First-principles data

PBEsol run on rock-salt LaS (Fm-3m), +1% biaxial strain in the (001) plane finished: basal-plane ρe-ph at 300 K = 15.29 micro-ohm cm, ρc (phonon-limited, 300 K) = 14.03 micro-ohm cm, electron-phonon coupling constant λ = 0.368, conduction-electron mean free path at 300 K = 7.912 nm [observed: unstrained LaS (Fm-3m): resistivity = 25 μΩ cm (295 K); unstrained LaS (NaCl type, Fm-3m): resistivity = 30 μΩ cm]
PBEsol run on PtRu3 (P-6m2) finished: product of resistivity and electron mean free path in the ab plane = 5.101 10⁻¹⁶ Ω m², ρ0λ along c = 11.89 10⁻¹⁶ Ω m²
SevenNet-l3i5 (machine-learned potential) run on NbTi2CN2 (I4mm) (remark: without LO-TO splitting) finished: top zone-centre optical mode = 692 cm^-1
LDA run on PtIr3 (Pm-3m) (remark: doubtful: it includes the strain energy of another functional's geometry) finished: E_form = 0.10 eV/atom